Computed values

PBEsol0 predicts that InAl2As3 [P3m1] has a calculated E_g (direct) of 2.189 eV.
PBEsol gives WO2 (tungsten(IV) oxide) [P2_1/c] an average distance from the W site to its 7 nearest neighbors of 2.065 Å.
PET-OMat-S (machine-learned potential) gives Na5Cd2As3 [I4/mmm] a bulk modulus B of 30 GPa.
PBEsol predicts that a nanosheet of Al2SeS has an average two-dimensional elastic modulus E_2D of 76.20 N/m.
PET-MAD-S 1.6 (machine-learned potential) gives Al2PSb [R3m] an E_f of -0.4 eV/atom.
PBEsol gives Mg3Zn5O8 [Cm] a minimum first-shell distance around O of 1.962 Å and a distance from oxygen to the furthest atom in its first coordination sphere of 1.996 Å.
PBE predicts that tetragonal strontium zirconium trioxide [I4/mcm] has a calculated E_g (direct) of 3.724 eV.
PET-OMAD-S (machine-learned potential) gives SrHf5 [P2/m] an E_f of 0.3 eV/atom.
PW91 gives InGa2AlO6 [R3] (+1% biaxial strain in the (0001) plane, other dimensions held) a conduction-band effective mass of 0.21 mₑ.
LDA gives a nanosheet of Ga3Te2Se (remark: doubtful) an electron affinity of 3.8 eV.
LDA gives CdI2-type hafnium(IV) selenide (-3% biaxial strain in the (0001) plane) a cell volume per atom of 22 Å³/atom.
LAK gives KScTi2O6 [Pmm2] (remark: doubtful) a conduction-band effective mass of 1.64 mₑ.
GFN1-xTB (tight binding) gives TaMo3S8 [Imm2] a mean density of states in a window of roughly ±0.4 eV centred on E_F of 0.296 states/eV per atom.
r2SCAN+D4 predicts that Al2PAs [R3m] has a softest optical mode frequency at q = 0 (negative if unstable) of 95.68 cm⁻¹.
LDA predicts that Sn3GeO4 [P2_1] has a calculated band gap E_g of 1.1 eV.
HSE06@PBE gives matlockite-type BaFBr [P4/nmm] a calculated band gap E_g of 6.0 eV. In the lab, it shows an optical gap of 7.6 eV (excitation spectrum threshold).